monoclinic Be2MgSeS2 [Cc] (uniaxial strain ε = +2.4% along [001]) was studied in SG4 (remark: without LO-TO splitting), where its maximum zone-center phonon frequency (no LO-TO splitting) equals 562 cm-1.
Within DFT (PBEsol), rhombohedral Sb3GaS3Se3 [R3] (keeping the In3GaS3Se3 lattice) (remark: without LO-TO splitting) is found to have a maximum zone-center phonon frequency (no LO-TO splitting) of 302 cm-1.
Within DFT (r2SCAN), akimotoite (MgSiO3) [R-3] (uniaxial strain ε = +3% along [0001]) (remark: without LO-TO splitting) is found to have a maximum zone-center phonon frequency (no LO-TO splitting) of 778 cm-1. As measured, unstrained MgSiO3 (R-3) has a highest zone-centre phonon of 802 cm⁻¹ (powder, 293 K, Raman spectroscopy).
8H-SiC was studied in DFT (PBEsol) (remark: doubtful: a label or description may not fit the structure that was computed; without LO-TO splitting), where its maximum zone-center phonon frequency (no LO-TO splitting) equals 943 cm-1. As measured, SiC (3C (zinc blende), F-43m) has a highest zone-centre phonon of 797.5 cm⁻¹ (292 K, FTIR reflectance).